HSEsol gives triclinic Tl3InCl6 in P-1, no. 2 a magnetization M of 0.00 Bohr magnetons per atom.
Experiment gives PbO (P4/nmm) a band gap of 1.94 eV (an indirect gap, at 300 K, by optical absorption, on a single crystal). r2SCAN+rVV10 predicts that PbO in P63/m has a calculated E_gap of 2.47 eV.
r2SCAN+rVV10 gives UNiBeTe in P21/m a magnetization M of 0.00 Bohr magnetons per atom.
r2SCAN+U gives cubic Ra2NiRhO6 in Fm-3m, no. 225 a maximum local magnetic moment of 1.71 μ_B, a volume magnetization μ0M of 0.00 T and a FM stabilisation energy against the most favourable competing order of -6 meV per magnetic atom.
hybrid DFT (HSE06) gives tetragonal Ag2BaGeS4 in I-42m, no. 121 a calculated smallest valence-to-conduction band separation at the same k-point of 2.09 eV.
r2SCAN+U gives monoclinic CrReO4 in C2/m, no. 12 a formation energy from the elements of -2.05 eV per atom.
r2SCAN+rVV10 predicts that orthorhombic NiMn3S4 in Fmm2, no. 42 has an exchange splitting of the conduction band minimum of 0.76 eV.
r2SCAN+rVV10 predicts that hexagonal AuScO2 in P63/mmc, no. 194 has a volume of 13.6 Å³ per atom.
hybrid DFT (HSE06) predicts that orthorhombic bismuth orthoborate (BiBO3) in Pna21, no. 33 has a calculated smallest valence-to-conduction band separation at the same k-point of 4.90 eV.
r2SCAN+rVV10 predicts that tetragonal Ba2Zn2TiN4 in P42/mcm, no. 132 has a signed distance to the hull of all other phases (positive above) of 141 meV/atom.
r2SCAN+rVV10 predicts that orthorhombic BaAlO2I in C2221, no. 20 has a volumetric mass density of 4.94 g/cc, a signed distance to the hull of all other phases (positive above) of 115 meV/atom and a cohesive energy Ec of 5.49 eV per atom.
DFT (r2SCAN) predicts that rhombohedral La2Zn8Al9 in R-3m, no. 166 has a volume of 17.5 Å³ per atom.